First-principles data

Crystal, Space group, Case, experiment, Functional, Remark, Result
GaAl3N4, "P-4m2, tetragonal", "neutral vacant Al site (site 1 of 2), 32-atom supercell", "Al0.75Ga0.25N (alloy, wurtzite, P63mc): band gap 5.25 eV (film, 300 K, deep-UV photoluminescence)", r2SCAN+rVV10, -, theoretical maximum bandgap in the neighbourhood of the Fermi energy 2.499 eV; theoretical energy of the lowest unoccupied state relative to the highest occupied state 0.000 eV
Hf4InTe8, "R-3m, rhombohedral", "neutral vacant Hf site (site 1 of 2), supercell size: 26 atoms, reference: pure elements", -, r2SCAN+SOC, doubtful: it includes the strain energy of another functional's geometry, E_form 2.2 eV
magnesium orthogermanate, "R-3, rhombohedral", -, Mg2GeO4 (Fd-3m): volume 10.01 Å³/atom (diffraction), GGA-PBEsol, -, cell volume per atom 13 Å³/atom
Ti2Pd2GaSb, "I-42d, tetragonal", "(110)-oriented surface, 8.5 Å thick", -, r²SCAN, doubtful: it includes the strain energy of another functional's geometry, surface energy 1.7 J m-2
scheelite-type potassium pertechnetate, "I41/a, tetragonal", -, volume 16.99 Å³/atom (diffraction), r²SCAN, -, cell volume per atom 17 Å³/atom
Ta3NbV, C2/m, "(100) surface, 19.8 Å film", -, HSE12s, doubtful: it includes the strain energy of another functional's geometry, surface energy 2.8 J m-2
SrPd4Si, "Pmma, orthorhombic", "neutral vacant Pd site (site 1 of 3), supercell size: 24 atoms, reference: pure elements", -, HSE, doubtful: it includes the strain energy of another functional's geometry, E_form 1.8 eV
CaGe3S4, "Pm, monoclinic", -, -, r2SCAN+rVV10, -, ν (Hill average) 0.233
AlB2-type molybdenum diboride, -, "Br atom occupying a B lattice site, 1/16 substitution", -, r²SCAN, -, mean dopant–neighbour distance over the 3 closest atoms 2.492 Å; ΔV_atom/V_atom 12.02 %
TaWMo2C4, P3m1, "N substituting for C (next to 3 Ta and 3 W), 1 in 16", -, HSE, -, density of states within about 0.4 eV of the Fermi energy 0.235 states/eV per atom
Mo, -, "(001) film, about 8 Å thick, with Fe for the outermost Mo", -, HSE, doubtful, electron work function 4.5 eV
Pd6Ga8Al, "R-3, rhombohedral", -, -, r2SCAN+SOC, -, density of states within about 0.4 eV of the Fermi energy 0.246 states/eV per atom
K3H2F, "Immm, orthorhombic", -, -, HSE, -, electron effective mass m* 0.66 m₀
cadmium bromide, -, "Tl atom occupying a Cd lattice site in a sheet, 1/12 substitution", -, PBEsol+D3(BJ), -, substitution energy 1.3 eV
LaPd2GeSb, "P4/nmm, tetragonal", -, -, GGA-PBEsol, without LO-TO splitting, highest optical phonon frequency at Γ 234 cm-1
Ba2SrV2O8, "R-3m, rhombohedral", -, -, HSE06+BSE, -, E_b (lowest direct exciton) 1.988 eV; energy of the lowest optically active exciton 4.106 eV; refractive index at 589 nm including excitonic effects 1.986
Cs2NaMnH6, "P-3m1, trigonal", -, -, r²SCAN, -, a 6.273 Å; length of lattice vector c 5.558 Å
MnPtSe3S, "Pm, monoclinic", -, -, MACE-MPA-0 (machine-learned potential), doubtful: it includes the strain energy of another functional's geometry, mixing energy relative to MnPtSe4 and MnPtS4 in the P2/m structure 4.479 meV/atom
Al4Te3SSe2, "Cm, monoclinic", -, -, HSE, doubtful: it includes the strain energy of another functional's geometry, mixing energy relative to Al2S2Se and Al2Te2Se in the I41md structure 10.71 meV/atom
MgCd2Hg2Te5, "Imm2, orthorhombic", "(010)-oriented surface, 6.9 Å thick", -, optB88-vdW, -, ionisation energy 5.3 eV
Ag2ZnSiO4, I-4, "Sb substituting for Si, 1 in 4", -, HSE, -, theoretical maximum bandgap in the neighbourhood of the Fermi energy 1.343 eV; theoretical energy of the lowest unoccupied state relative to the highest occupied state 0.000 eV
YbH2O2Cl, "P21/m, monoclinic", "S atom occupying a Cl lattice site, 1/4 substitution", -, GGA-PBEsol, doubtful: the cell may not be fully relaxed, density of states within about 0.4 eV of the Fermi energy 2.615 states/eV per atom
Ti2Ga5, "P4/mbm, tetragonal", "(100)-oriented surface, 18.1 Å thick", -, GGA-PBEsol, -, surface energy 1.7 J m-2
Nb5Al3, -, "(101)-cut slab, ~11 Å thick", -, SCAN+rVV10, -, density of states within about 0.2 eV of the Fermi energy 0.817 states/eV per atom